First-principles data

Within PET-OMat-S (machine-learned potential), molybdenum diboride (space group P6_3/mmc, No. 194) (+4.5% biaxial strain in (11-20), no Poisson relaxation) is found to have an energy relative to the unstrained cell of 77.77 meV/atom and a mean in-plane stress, positive in tension of 26.36 GPa.
Fe2Co3Pt3 (space group P-4m2, No. 115) was studied in EAM (force field), where its lowest optical phonon at the zone centre (negative if imaginary) equals 88.23 cm⁻¹.
La2MnSb4 (space group P-4m2, No. 115) (sheared by +3.6% between the [100] and [001] axes) was studied in LDA, where its net moment equals 0.00 μB/atom.
Within MACE-MPA-0 (machine-learned potential), CoFe (space group Pmm2, No. 25) is found to have a volume of 11.6 Å³/atom. When CoFe (Pm-3m) is measured, the volume is 11.66 Å³/atom (diffraction).
MnZn5O6 (space group Cm, No. 8) was studied in r2SCAN (remark: not the ground state), where its density of states within about 0.4 eV of the Fermi level equals 0.029 states/eV per atom, its spin polarisation near the Fermi level equals 70.11 % and its largest spin moment on one atom equals 3.962 μB.
Li2BiNbO6 (space group R-3, No. 148) was studied in PBE, where its energy of formation equals -1.86 eV/atom.
GeSi2P4 (space group P2_1/m, No. 11) was studied in PBE, where its energy of formation equals 0.15 eV/atom.
Within PBE, a two-dimensional crystal of tungsten(IV) telluride is found to have a theoretical smallest direct gap of 1.227 eV.
Within PET-OMAD-S (machine-learned potential), pyrite-type platinum diphosphide (space group Pa-3, No. 205) is found to have a bulk modulus of 171 GPa.
Within HSEsol, a two-dimensional crystal of SnGeS4 (+2% in-plane uniaxial strain perpendicular to the shortest lattice vector) is found to have an electron affinity of 5.53 eV.
Within HSE06@PBE, CdZnGa4O8 (space group F-43m, No. 216) (under 20 GPa) is found to have a theoretical band gap of 4.22 eV.
Li2Pd3SeO8 (space group R-3m, No. 166) was studied in PBE+rVV10L, where its density of states within about 0.4 eV of the Fermi level equals 0.472 states/eV per atom.
Within PBE+D3(BJ), indium(II) sulfide (space group C2/m, No. 12) (in the InSe lattice) is found to have a mean distance to the nearest neighbour of 2.585 Å and a mean distance from the S site to its 3 nearest neighbours of 2.614 Å.
Within PBE, Hf4ZrC2N3 (space group Imm2, No. 44) (biaxial ε_∥ = -0.5%, (001) plane) is found to have a theoretical band gap of 0.00 eV.
NiZnInSb (space group P3m1, No. 156) (biaxial ε_∥ = +1%, (0001) plane) was studied in PBE, where its density of states within about 0.2 eV of the Fermi level equals 0.398 states/eV per atom, its mean Fermi velocity equals 7.631 10⁵ m/s, its energy relative to the unstrained cell equals 1.786 meV/atom and its mean in-plane stress, positive in tension equals 1.435 GPa.
Within PET-MAD-S 1.6 (machine-learned potential), In2AlPSb2 (space group I-4m2, No. 119) is found to have a volume of 29.9 Å³/atom.
Within PBEsol, Sr2HfZrO6 (space group P4/mmm, No. 123) is found to have a lattice constant a of 5.820 Å, a lattice constant c of 4.114 Å, a density of 6.447 g/cm³ and a mean distance to the nearest neighbour of 2.223 Å.
Within B3LYP, ScY2AlO6 (space group R3, No. 146) (in the ScIn2AlO6 lattice) is found to have a theoretical band gap of 6.79 eV.
Within Stillinger-Weber (force field), Hg5S3Se2 (space group I-4m2) is found to have a volume of 26.3 Å³/atom.
Within PBEsol, scandium sesquioxide (space group R3m, No. 160) ([1-100] axis strained uniaxially by -1%) is found to have a lattice constant a of 3.366 Å, a lattice constant c of 18.26 Å, a density of 3.803 g/cm³, a mean distance to the nearest neighbour of 2.037 Å, a shortest distance from Sc to its first shell of neighbours of 1.960 Å and a longest distance from Sc to its first shell of neighbours of 2.249 Å. Experiment gives unstrained Sc2O3 (cubic, Ia-3) a density of 3.864 g/cm³ (298 K).
Within LDA, GeSi5N8 (space group Pm, No. 6) (-2.25% biaxial strain in (100), no Poisson relaxation) is found to have a mean distance to the nearest neighbour of 1.710 Å, a shortest distance from Ge to its first shell of neighbours of 1.761 Å and a longest distance from Ge to its first shell of neighbours of 1.804 Å.
aluminum orthoniobate (space group Pmn2_1, No. 31) was studied in MACE-MPA-0 (machine-learned potential), where its lowest optical phonon at the zone centre (negative if imaginary) equals 58.89 cm⁻¹.
Within PBE, Sn3Ge5C2 (space group Imm2, No. 44) (biaxial ε_∥ = -3%, (001) plane) (remark: doubtful: the k-mesh, or the interpolation on it, may be too coarse) is found to have a density of states within about 0.2 eV of the Fermi level of 0.201 states/eV per atom.
ReWS4 (space group P-6m2) (on the lattice of TaWS4) was studied in LDA (VWN), where its density of states within about 0.2 eV of the Fermi level equals 0.571 states/eV per atom, its spin polarisation near the Fermi level equals 5.13 % and its largest spin moment on one atom equals 0.208 μB.